ordered Ga0.5Al0.5P (P3m1) by PBEsol -> directionally averaged hole effective mass (harmonic mean) 0.320 m_0, VRH shear modulus G 47.75 GPa, VRH-averaged elastic modulus E 120.8 GPa, elastic constant C11 155.9 GPa, elastic constant C12 57.10 GPa
ordered Rb0.25Na0.75Br (Pm-3m) by PBEsol -> directionally averaged hole effective mass (harmonic mean) 1.023 m_0, VRH shear modulus G 9.78 GPa, VRH-averaged elastic modulus E 25.00 GPa, highest zone-center phonon frequency of the computed cell 163.8 cm⁻¹, mixing energy relative to NaBr and RbBr in the Fm-3m structure 69.75 meV atom⁻¹, Poisson's ratio ν_H in the Hill approximation 0.279
hexagonal La2O2S (P-3m1), +2.4% biaxial strain in the (0001) plane by PBE -> directionally averaged hole effective mass (harmonic mean) 1.999 m_0
zinc-blende GaP (F-43m) by PBE+D3 (remark: doubtful) -> directionally averaged hole effective mass (harmonic mean) 0.206 m_0 [observed: hole mass = 0.67 m_e (sphalerite)]
AlBP2 (P3m1), +1% biaxial strain parallel to (11-20) by LDA (remark: doubtful: the gap is so narrow that the bands may be inverted) -> directionally averaged hole effective mass (harmonic mean) 0.402 m_0
RbLiS (P4/nmm) by LDA -> directionally averaged hole effective mass (harmonic mean) 0.981 m_0
wurtzite zinc oxide, +3.6% biaxial strain parallel to (0001) by LDA -> directionally averaged hole effective mass (harmonic mean) 0.417 m_0, strain energy per atom 19.77 meV atom⁻¹, mean in-plane stress σ_∥ (positive = tensile) 7.592 GPa [observed: unstrained ZnO (wurtzite, P63mc): hole mass = 0.59 m_e]
cubic cesium germanium bromide (Pm-3m) by PBE -> directionally averaged hole effective mass (harmonic mean) 0.076 m_0
InPS4 (I-4) by PBEsol -> directionally averaged hole effective mass (harmonic mean) 0.783 m_0, VRH shear modulus G 12.64 GPa, VRH-averaged elastic modulus E 31.59 GPa, elastic constant C11 36.62 GPa, elastic constant C12 4.84 GPa [observed: C11 = 43.68 GPa (Brillouin scattering), C12 = 8.9 GPa (Brillouin scattering)]
zinc-blende GaSb (F-43m), at 4 GPa by MS2 -> directionally averaged hole effective mass (harmonic mean) 0.101 m_0 [observed: GaSb (F-43m) at ambient pressure: hole mass = 0.28 mₑ (of the heavy holes)]
ordered Sc0.5Al0.5N (R-3m), +1.6% equibiaxial strain in (0001), other strain components zero by GLLB-SC -> directionally averaged hole effective mass (harmonic mean) 0.530 m_0
half-Heusler NbFeBi (F-43m) by LDA -> directionally averaged hole effective mass (harmonic mean) 0.932 m_0, VRH shear modulus G 63.58 GPa, VRH-averaged elastic modulus E 169.9 GPa, elastic constant C11 315.9 GPa, elastic constant C12 101.3 GPa
BaCa2Sb2 (P-3m1) by GLLB-SC -> directionally averaged hole effective mass (harmonic mean) 0.569 m_0
TiNiGe half-Heusler by r²SCAN -> directionally averaged hole effective mass (harmonic mean) 0.803 m_0
silver nitrate (AgNO3) (R-3c) by GLLB-SC -> directionally averaged hole effective mass (harmonic mean) 2.371 m_0
Cd3PbF8 (Pm-3m) by PBE -> directionally averaged hole effective mass (harmonic mean) 2.376 m_0, VRH shear modulus G 21.72 GPa, VRH-averaged elastic modulus E 60.08 GPa, highest zone-center phonon frequency of the computed cell 366.8 cm⁻¹, mixing energy relative to PbF2 and CdF2 in the Fm-3m structure 13.13 meV atom⁻¹, Poisson's ratio ν_H in the Hill approximation 0.383
Nb2Fe2SbAs (P-4m2) by revTPSS -> directionally averaged hole effective mass (harmonic mean) 0.989 m_0, mixing energy relative to NbFeSb and NbFeAs in the F-43m structure 32.80 meV atom⁻¹
ordered Ge0.25Si0.75 (P3m1), -1.6% biaxial strain parallel to (0001) by GFN1-xTB (tight binding) -> directionally averaged hole effective mass (harmonic mean) 0.328 m_0, strain energy per atom 6.691 meV atom⁻¹, mean in-plane stress σ_∥ (positive = tensile) -3.029 GPa
NaBiSe2 (R-3m) by PBEsol (remark: doubtful) -> directionally averaged hole effective mass (harmonic mean) 0.654 m_0
barium carbonate (BaCO3) (R3m), uniaxial strain ∥ [0001]: +4.5% by PBE (remark: doubtful) -> directionally averaged hole effective mass (harmonic mean) 2.362 m_0
B6P (R-3m), -1.2% biaxial strain in the (0001) plane by vdW-DF-C09 (remark: doubtful) -> directionally averaged hole effective mass (harmonic mean) 0.760 m_0
Li4H3I (Pm-3m) by LDA (remark: doubtful) -> directionally averaged hole effective mass (harmonic mean) 4.103 m_0
zinc-blende ZnSe (F-43m), +0.75% biaxial strain in the (001) plane by PBEsol -> directionally averaged hole effective mass (harmonic mean) 0.212 m_0, strain energy per atom 0.542 meV atom⁻¹, mean in-plane stress σ_∥ (positive = tensile) 0.580 GPa [observed: unstrained ZnSe (zincblende, F-43m): hole mass = 0.6 m_e (300 K)]
cubic boron arsenide (F-43m), +1.6% biaxial strain parallel to (111) by BLYP -> directionally averaged hole effective mass (harmonic mean) 0.233 m_0, strain energy per atom 6.935 meV atom⁻¹, mean in-plane stress σ_∥ (positive = tensile) 4.682 GPa